Task: estimate the PBEsol+D3 result for In2BAlN4 (I-4, No. 82) (biaxially strained by +2% in the (001) plane).
Answer: electron band mass 0.21 m_e

Q: What does PBEsol give for CuAu-ordered InGaSb2 (P-4m2) (+2% uniaxial strain along [110])?
A: The elastic strain energy is 1.609 meV per atom and the σ_uniaxial (tensile > 0) is 0.904 GPa.

Q: What does PBEsol give for wurtzite CdS (P63mc) (+2% uniaxial strain along [11-20]) (remark: doubtful)?
A: The average high-frequency dielectric constant is 6.300 and the static refractive index n(0) averaged over directions is 2.510.
Experimentally, unstrained CdS (P63mc) has an electronic permittivity of 5.23 and a refractive index of 2.5 (visible spectrum).

Q: What does PBEsol give for Sn4S5Se2Te (Cm, No. 8)?
A: The unit cell dimension a is 12.90 Å, the lattice constant b is 7.534 Å, the unit-cell parameter c is 7.503 Å, the mass per unit volume is 5.061 g/cm3, the average nearest-neighbour interatomic distance is 2.627 Å and the lattice angle β of the conventional cell is 124.1 °.

Task: estimate the r2SCAN result for YLaO3 (P3m1, No. 156) (remark: without LO-TO splitting).
Answer: maximum zone-center phonon frequency (no LO-TO splitting) 492 1/cm

Q: What does r2SCAN give for MgGeN2 (R3m, No. 160) (biaxially strained by -1.6% in the (0001) plane)?
A: The elastic strain energy is 7.371 meV per atom and the average in-plane normal stress (+ tensile, − compressive) is -6.108 GPa.

Q: What does PBE give for WC (P6_3mc, No. 186)?
A: The mean atomic volume is 12.7 Å³/atom.
In the lab, WC (P-6m2) shows a volume of 10.38 Å³/atom (diffraction).

Task: estimate the r2SCAN result for TiBaTe3 (P6_3/mmc, No. 194) (biaxially strained by +1% in the (0001) plane).
Answer: electronic DOS in a window of about ±0.2 eV centered on the Fermi energy 0.386 states/eV per atom, elastic strain energy 1.329 meV per atom and average in-plane normal stress (+ tensile, − compressive) 0.674 GPa

Task: estimate the PBEsol result for Sc2YN3 (P-3m1) (remark: without LO-TO splitting).
Answer: maximum zone-center phonon frequency (no LO-TO splitting) 615 1/cm

Task: estimate the PBE result for MoCoTa (P3m1, No. 156).
Answer: total magnetic moment per atom 0.68 Bohr magnetons per atom

Q: What does LDA+U give for FeBi2ScO6 (R3, No. 146) (shear strain of +2.25% between the [11-20] and [0001] directions) (remark: not the ground state)?
A: The total magnetic moment per atom is 0.50 Bohr magnetons per atom.

Q: What does PET-MAD-S 1.6 (machine-learned potential) give for Zn2MgO3 (Cmc2_1, No. 36) (biaxially strained by -1.5% in the (001) plane)?
A: The elastic strain energy is 3.644 meV per atom and the average in-plane normal stress (+ tensile, − compressive) is -3.349 GPa.